Simulation summary

| Compound | Space group | Case | Functional | Remark | Result | expt. |
|---|---|---|---|---|---|---|
| LaNi3Si | P4mm, No. 99 | - | PBEsol | without LO-TO splitting | highest zone-center phonon frequency 375 cm-1 | - |
| Sc3Hf2ZrRu6 | Immm, No. 71 | - | PBEsol+DMFT | - | largest lasting moment of a d shell in the paramagnet 0.021 μB; largest instantaneous moment of a d shell 1.439 μB; mass enhancement of the quasiparticles 1.058 | - |
| Be2Zn2S3Se | Pm | - | PET-OMat-S (machine-learned potential) | - | formation energy -0.84 eV/atom | - |
| ordered GaP0.4Sb0.6 | Imm2, No. 44 | - | PBEsol | - | elastic Debye temperature 305.2 K | - |
| Ba2AgAu4Sb3 | P-4m2, No. 115 | - | optB88-vdW | doubtful: it includes the strain energy of another functional's geometry | formation energy -0.56 eV/atom | - |
| 2H-copper(I) aluminate | P63/mmc, No. 194 | -3% strain applied along the [1-100] axis | LDA | - | theoretical smallest direct gap 2.454 eV | - |
| ordered Hf0.5Zr0.5N | P4/mmm, No. 123 | - | HSE06 | doubtful: it includes the strain energy of another functional's geometry | energy relative to the P63/mmc structure 58.93 meV/atom | - |
| GaB3Sb2As2 | Cm | +1% uniaxial strain along [010] | PET-OMAD-S (machine-learned potential) | - | volume 17.8 Å³/atom | - |
| TiPtCu2 | P4/mmm | - | SevenNet-l3i5 (machine-learned potential) | - | elastic constant C44 44.71 GPa; Poisson's ratio (Hill average) 0.368 | - |
| AgSnSb | F-43m, No. 216 | +1.5% strain applied along the [001] axis | PBEsol | doubtful | lowest optical phonon at the zone centre (negative if imaginary) 63.54 cm⁻¹ | - |
| ordered Al0.25In0.75N | P-43m, No. 215 | - | LDA | - | theoretical band gap 0.51 eV | - |
| ordered Hg0.8Cd0.2Se0.4Te0.6 | Imm2, No. 44 | - | SOGGA | - | shear modulus (Hill average) 13.91 GPa; Young's modulus (Hill average) 37.97 GPa; Poisson's ratio (Hill average) 0.365; longitudinal speed of sound in a polycrystal 2.934 km/s; transverse speed of sound in a polycrystal 1.351 km/s; elastic Debye temperature 143.2 K | - |
| Pb2BiNbO6 | C2/m, No. 12 | - | LDA | - | volume 14.7 Å³/atom | - |
| GaAl2N3 | I4/mmm, No. 139 | (001)-plane biaxial strain: +0.8% | LDA+SOC | - | theoretical band gap 2.49 eV | GaAl2N3 (alloy, P63mc): band gap 4.87 eV (film, optical transmittance and reflectance) |
| Li8Al | I4/mmm, No. 139 | - | SevenNet-l3i5 (machine-learned potential) | doubtful: it relaxed to a cell whose proportions differ from the given one's by over 8% | lowest optical phonon at the zone centre (negative if imaginary) 155.6 cm⁻¹ | - |
| 2H-barium nickel trioxide | - | (0001)-plane biaxial strain: +1% | r2SCAN50 | - | theoretical band gap 6.18 eV | - |